Calculations on a sheet of AlOCl with BLYP yield a calculated electronic band gap of 5.94 eV.
With r²SCAN+D3(BJ), we obtain for ZrMo$_{2}$O$_{8}$ (P$\bar{3}$m1) (+2% strain along [1$\bar{1}$00], no Poisson relaxation) (remark: doubtful) a directional harmonic mean hole mass ⟨1/m$_{h}$*⟩⁻¹ of 2.944 m_e.
Calculations on NbWMn₄ (P3̄m1, no. 164) (+2% (0001) biaxial strain) with DFT-r2SCAN (remark: doubtful: the average over energy may be far from the value at the Fermi level itself, and can even change the other way) yield an electronic density of states near the Fermi level (within about 0.4 eV) of 1.346 states/eV per atom.
In the lab, unstrained Ag2ZnSiO4 (Pc) shows a volume of 12.98 Å³/atom (diffraction). Calculations on Ag2ZnSiO4 (Pc) (+1.5% biaxial strain in the (010) plane) with DFT-PBEsol yield an atomic volume of 12.9 Å3/atom.
With PET-OMat-S (machine-learned potential), we obtain for ScMnNS (P4/mmm) an arithmetic mean of the Voigt and Reuss shear moduli of 77.34 GPa, a Hill-averaged Young's modulus of 184.4 GPa, an elastic stiffness constant C$_{11}$ of 244.9 GPa, an elastic stiffness constant C$_{12}$ of 50.66 GPa, an elastic stiffness constant C$_{13}$ of 32.50 GPa and an elastic stiffness constant C$_{33}$ of 187.2 GPa.
With DFT-PBEsol, we obtain for Co$_{5}$Al$_{4}$Ge (P4/mmm) (spin polarization neglected) an electronic density of states near the Fermi level (within about 0.4 eV) of 0.632 states/eV per atom and an energy relative to the ferromagnetically initialized state of 7.27 meV per Co atom.
With DFT-r2SCAN, we obtain for Tm$_{2}$O$_{2}$Se (P$\bar{3}$m1) (cell parameters taken from Tm$_{2}$O$_{2}$S) an electronic density of states near the Fermi level (within about 0.2 eV) of 0.515 states/eV per atom, a spin polarisation near the Fermi level of -97.59 % and a maximum site-projected spin moment of 1.879 μB.
With PET-OMAD-S (machine-learned potential), we obtain for Nb$_{4}$Au (Fmmm) (+2.4% strain along [001], no Poisson relaxation) a strain energy of 6.772 meV per atom and an axial stress under uniaxial loading (tensile positive) of 5.083 GPa.
When Ba2In2O5 (Ima2) is measured, the optical gap is 2.94 eV (at an unstated temperature, by diffuse reflectance spectroscopy, on a polycrystal). With DFT-HSE06, we obtain for brownmillerite Ba$_{2}$In$_{2}$O$_{5}$ (uniaxial strain ε = +1% along [010]) a calculated lowest direct band-gap energy E$_{dir}$ of 2.203 eV.
With DFT (LDA), we obtain for MgPb$_{2}$SnS$_{4}$ (C2/m) a calculated lowest direct band-gap energy E$_{dir}$ of 0.585 eV.
Calculations on TiFe$_{2}$Ga (Fm$\bar{3}$m) with DFT-PBEsol (remark: doubtful: the cell is unstable against strain in DFT) yield a bulk modulus of 211 GPa.
With DFT (LDA), we obtain for Ir2Se3 (R-3m) (remark: doubtful: it includes the strain energy of another functional's geometry) a formation energy of 0.06 eV per atom.
With DFT-r2SCAN, we obtain for Sr$_{2}$LiAgIn$_{4}$Pb$_{2}$ (Amm2) a formation energy of -0.42 eV per atom.
With MACE-MPA-0 (machine-learned potential), we obtain for Pt$_{3}$AuZn$_{4}$ (P4/mmm) an arithmetic mean of the Voigt and Reuss shear moduli of 50.37 GPa, a Hill-averaged Young's modulus of 136.2 GPa, an elastic stiffness constant C$_{11}$ of 236.2 GPa, an elastic stiffness constant C$_{12}$ of 102.0 GPa, an elastic stiffness constant C$_{13}$ of 130.5 GPa and an elastic stiffness constant C$_{33}$ of 185.1 GPa.
With DFT-r2SCAN, we obtain for SnZrGe$_{2}$O$_{8}$ (P$\bar{4}$2m) a formation energy of -2.05 eV per atom.
With DFT-r2SCAN, we obtain for Sc4In3N7 (I4/mmm) (at 12 GPa) an atomic volume of 11.4 Å3/atom.